{"formula": "monoclinic Sr3LaWN5", "sg": "P2_1/c", "xc": "r²SCAN", "volume [Å³/atom]": 18.2}
{"formula": "hexagonal AlGeSe", "sg": "P6_3mc", "xc": "r²SCAN+rVV10", "volume [Å³/atom]": 24.1}
{"formula": "trigonal Mg2VO3", "sg": "P-3m1", "xc": "r²SCANh", "volume [Å³/atom]": 9.4}
{"formula": "orthorhombic TlAgBiF6", "sg": "Cmmm", "xc": "r²SCAN", "volume [Å³/atom]": 15.6}
{"formula": "orthorhombic Rb6MgGe8", "sg": "Fmm2", "xc": "HSE06", "volume [Å³/atom]": 34.9}
{"formula": "NiInC", "sg": "Pm", "xc": "r²SCAN", "volume [Å³/atom]": 15.2}
{"formula": "orthorhombic Ni3MnFe2O8", "sg": "Imma", "xc": "HSE06", "volume [Å³/atom]": 10.2}
{"formula": "Bi3Fe2SbO10", "sg": "P21", "xc": "r²SCAN+U+rVV10", "volume [Å³/atom]": 12.7}
{"formula": "triclinic Cu2Zn3O4", "sg": "P1", "xc": "r²SCAN", "volume [Å³/atom]": 12.2}
{"formula": "Zn3(PO4)2", "sg": "P-1", "experimental value": "Zn3(PO4)2 (C2/c): volume 12.80 Å³/atom (diffraction)", "xc": "r²SCAN", "volume [Å³/atom]": 11.1}
{"formula": "orthorhombic MgCr6Sn", "sg": "Cmcm", "xc": "r²SCAN", "volume [Å³/atom]": 15.9}
{"formula": "monoclinic Ni2InAlO5", "sg": "C2/m", "xc": "HSE06", "volume [Å³/atom]": 10.4}
{"formula": "MgTi2Au", "sg": "P4/mmm", "xc": "r²SCAN", "volume [Å³/atom]": 17.6}
{"formula": "trigonal Li5MgSbTe2", "sg": "P3m1", "xc": "r²SCAN+rVV10", "volume [Å³/atom]": 23.3}
{"formula": "monoclinic PrTm4OsTe4", "sg": "Cm", "xc": "r²SCAN+rVV10", "volume [Å³/atom]": 28.8}
{"formula": "monoclinic MgIn2SiN4", "sg": "P2_1/c", "xc": "r²SCAN", "volume [Å³/atom]": 13.2}
{"formula": "LiFe2Ni3Sb3", "sg": "Imm2", "xc": "r²SCAN", "volume [Å³/atom]": 16.5}
{"formula": "Co2Al3Si", "sg": "P4/nmm", "xc": "r²SCAN", "volume [Å³/atom]": 14.2}
{"formula": "trigonal NiGa2Sb3", "sg": "P3m1", "xc": "r²SCAN+rVV10", "volume [Å³/atom]": 24.4}
{"formula": "monoclinic Cr2VO5", "sg": "C2/c", "xc": "r²SCAN+U", "volume [Å³/atom]": 9.8}
{"formula": "monoclinic GaMoO2", "sg": "P2_1/m", "xc": "r²SCAN", "volume [Å³/atom]": 11.8}
{"formula": "monoclinic SnV2O4", "sg": "P2_1/c", "xc": "r²SCAN+U+rVV10", "volume [Å³/atom]": 12.7}
{"formula": "tetragonal AuSbF2", "sg": "I4/mcm", "xc": "r²SCAN+rVV10", "volume [Å³/atom]": 22.1}
{"formula": "monoclinic V2OS3", "sg": "C2/m", "xc": "r²SCAN+rVV10", "volume [Å³/atom]": 15.9}
{"formula": "CuZr2MoN4", "sg": "C2", "xc": "r²SCAN", "volume [Å³/atom]": 12.4}
{"formula": "orthorhombic potassium trithiostannate", "sg": "Pnma", "xc": "r²SCAN+rVV10", "volume [Å³/atom]": 28.1}
{"formula": "tetragonal Mo9Si", "sg": "P-4m2", "xc": "r²SCAN", "volume [Å³/atom]": 15.4}
{"formula": "Mg2IrO4", "sg": "P2/m", "xc": "r²SCAN", "volume [Å³/atom]": 9.9}
{"formula": "WRu", "sg": "P-6m2", "xc": "r²SCAN", "volume [Å³/atom]": 14.7}
{"formula": "monoclinic ZnInTe", "sg": "Pc", "xc": "r²SCAN+rVV10", "volume [Å³/atom]": 27.8}
{"formula": "triclinic Sn2O", "sg": "P-1", "xc": "r²SCAN+rVV10", "volume [Å³/atom]": 23.7}
{"formula": "triclinic Sb2B4O8(C2O4)", "sg": "P-1", "xc": "r²SCAN+rVV10", "volume [Å³/atom]": 11.8}